LDA run on Sn3Ge6Se2S4Te3 (space group Cm) (remark: doubtful: it includes the strain energy of another functional's geometry) finished: energy of mixing from SnGe2Se2Te and SnGe2S2Te in the P3m1 structure = 3.908 meV/atom
HSE03 run on rhombohedral graphite (carbon) (space group R-3m), atomically thin sheet, thickness 1 layer (remark: doubtful) finished: work function = 4.29 eV; vs experiment: C (graphene monolayer, P63/mmc): work function 4.47 eV (monolayer, UPS)
rev-vdW-DF2 run on diantimony trisulfide (space group R-3m), iodine atom occupying a sulfur lattice site (I_S) (3-fold site), 1/21 substitution finished: calculated widest gap near the Fermi level = 0.381 eV, calculated gap between filled and empty levels = 0.000 eV; vs experiment: undoped Sb2S3 (Pnma): band gap 1.63 eV (300 K, direct)
PBE+D3(BJ) run on BiSb3Te6 (space group R3m), phosphorus atom occupying a tellurium lattice site (P_Te) (site 4 of 6), doped with 16.7% phosphorus finished: calculated gap between filled and empty levels = 0.000 eV
GGA-PBE run on YScGaN3 (space group P3m1), neutral Ga vacancy, under -3% of biaxial strain in the (0001) plane, 24-atom cell (remark: doubtful: the moment doesn't fit the electron count, so bands are partly filled on this k-mesh) finished: net spin moment of the cell = 0.802 μB, largest spin moment on one atom = 0.115 μB
GGA-PBE run on YIn3N4 (space group Cmmm) finished: volume = 13.5 Å³ per atom
rev-vdW-DF2 run on SnHfO3 (space group R-3), sheet, 1 layer finished: mean distance to the nearest neighbour = 2.101 Å, height between the outermost atoms = 4.425 Å, lattice constant a = 5.402 Å
GGA-PBEsol run on Ta4Fe4BiSb3 (space group P-43m) finished: volume = 17.3 Å³ per atom